Simulation summary

Calculations on GdNi5 (space group P6/mmm) (-3% uniaxial strain along [11-20]) with PBEsol yield a mean transverse normal strain of 0.938 %.
With RPBE, we obtain for Al5InSb6 (space group P31m, trigonal) a hole eff. mass (directional harmonic avg.) of 0.151 m_0.
Calculations on CsVMo2O8 (space group P-3m1) (at 8 GPa) with PBE+U yield a largest local magnetic moment (spin contribution) of 1.667 μB.
Calculations on CdHgS2 (space group P-4m2, tetragonal) (-2.25% biaxial strain parallel to (001)) with PBE yield a V/N of 26.1 Å3/atom.
Calculations on CaHfCd2Sn4 (space group P4/mmm, tetragonal) with rev-vdW-DF2 yield a V/N of 25.0 Å3/atom.
With PBE+D3(BJ), we obtain for Zr2TiSnTe8 (space group P2/m, monoclinic) ([100] axis strained uniaxially by +3%) a V/N of 29.3 Å3/atom.
As measured, BN (F-43m) has a volume of 5.91 Å³/atom (diffraction). With rSCAN, we obtain for w-BN a V/N of 5.9 Å3/atom.
Calculations on Li2FeO3 (space group Cmc21, orthorhombic) (-2% biaxial strain parallel to (100)) with PBEsol0 yield a net magnetic moment μ of 0.00 μB per atom.
With AM05, we obtain for AgCu2Br3 (space group Cmcm, orthorhombic) (remark: doubtful: it relaxed to a cell whose proportions differ from the given one's by over 8%) a minimum optical phonon frequency ω_min at the Γ point (imaginary modes negative) of -29.82 cm⁻¹.
Calculations on a sheet of TaMoSe4 (+1% uniaxial strain in its plane, at right angles to a shortest lattice vector) with r2SCAN yield a cell length a of 3.398 angstrom, a lattice parameter b of 5.970 angstrom, a ⟨dNN⟩ of 2.561 angstrom, a thickness d from the bottommost to the topmost atom of 3.319 angstrom, a minimum distance from Se to its nearest neighbors of 2.554 angstrom and a maximum first-shell bond length around selenium of 2.601 angstrom.
Calculations on CsH2PO4 (space group P21/m, monoclinic) ([001] axis strained uniaxially by -4.5%) with HSE06 yield a calculated smallest direct gap of 7.301 eV.
Calculations on SnSSe (space group P2/m, monoclinic) ([001] axis strained uniaxially by +2%) with PBE+D3(BJ) yield a calculated smallest direct gap of 0.965 eV.